Formula & Symmetry & Case & lab value & Functional & Remark & Result \\
\hline
N$_8$Zr$_7$ & P$\bar{1}$ & - & - & r²SCAN & - & density ρ 6.57 g/cm3; formation energy with respect to competing phases 3 meV/atom; cohesive energy of the solid 7.09 eV atom⁻¹; density of states at the Fermi energy 0.23 per eV per atom \\
AuF$_6$GaSi & P$\bar{1}$ & - & - & r²SCAN & - & ΔH$_f$ -2.59 eV atom⁻¹ \\
Fe3RhO6 & Pna21 & - & - & r2SCAN+U & - & modulus of elasticity in shear 62 GPa; modulus of elasticity 167 GPa \\
NbO$_6$SrV & P2$_1$/c & - & - & r²SCAN & - & density ρ 3.59 g/cm3; formation energy with respect to competing phases 50 meV/atom; cohesive energy of the solid 6.26 eV atom⁻¹ \\
Fe8Ge2Si9 & P4/mmm & - & - & r²SCAN & - & ΔH$_f$ -0.19 eV atom⁻¹ \\
ordered CdTe$_{0.25}$Se$_{0.75}$ & Cm & - & - & r2SCAN+rVV10 & - & net magnetization 0.00 μ_B/atom \\
O$_4$Sc$_3$ & C2/m & - & - & r²SCAN & - & net magnetization 0.00 μ_B/atom \\
In$_2$N$_4$Zn$_3$ & I$\bar{4}$ & - & - & r²SCAN & - & ΔH$_f$ 0.09 eV atom⁻¹ \\
Mo$_2$O$_7$Zr & P2$_1$/c & - & - & r2SCAN+rVV10 & the magnetic order is undecided & net magnetization 0.01 μ_B/atom \\
LiHfPtAl & F-43m & (210) surface & - & r²SCAN & - & surface energy 1.44 J/m2 \\
MgMn2Rh2P4 & Cmcm & - & - & r2SCAN+rVV10 & - & net magnetization 0.00 μ_B/atom \\
O$_2$SrY & P2$_1$/m & - & - & r²SCAN & - & ΔH$_f$ -3.11 eV atom⁻¹ \\
ordered NiHf$_{0.5}$Zr$_{0.5}$S$_3$ & R3 & - & - & r2SCAN+rVV10 & - & net magnetization 0.00 μ_B/atom \\
ordered Sc$_{0.2}$In$_{0.8}$N & F$\bar{4}$3m & - & - & r²SCAN & - & calculated direct band gap 0.62 eV \\
RaRhCuH6 & Cmcm & - & - & r²SCAN & - & net magnetization 0.00 μ_B/atom \\
Co$_4$Pd(311) slab & C2/c & - & - & r2SCAN+rVV10 & - & surface energy 2.43 J/m2 \\
BiIn$_3$Te$_6$ & P$\bar{3}$1c & - & - & r2SCAN+rVV10 & - & density ρ 4.87 g/cm3; cohesive energy of the solid 2.88 eV atom⁻¹ \\
Sr7Al6ZrO18 & R-3 & - & - & r²SCAN & - & net magnetization 0.00 μ_B/atom \\
Co$_8$Mn$_4$Si$_3$Ti(100) slab & Pm$\bar{3}$m & - & - & r²SCAN & - & surface energy 2.53 J/m2 \\
BiCuO$_3$ & R3c & - & - & r2SCAN+U & - & ΔH$_f$ -0.93 eV atom⁻¹ \\
O$_6$TiW$_2$ & P2$_1$ & - & - & r2SCAN+U & - & maximum on-site magnetic moment 1.00 μB; μ_0M_s 0.23 T \\
strontium magnesium tungstate (Sr$_2$MgWO$_6$) & I4/m & - & optical gap 3.6 eV (onset of absorption, approximate), optical gap 3.6 eV (at room temperature, from the onset of optical absorption) & HSE & - & calculated direct band gap 4.50 eV; calculated E$_{gap}$ with SO coupling 4.47 eV \\
FeGa$_2$MnTh & I$\bar{4}$m2 & - & - & r²SCAN & - & average volume per atom 18.6 Å3/atom \\
Cu$_2$NbO$_3$ & P$\bar{1}$ & - & - & r²SCAN & - & average volume per atom 13.2 Å3/atom \\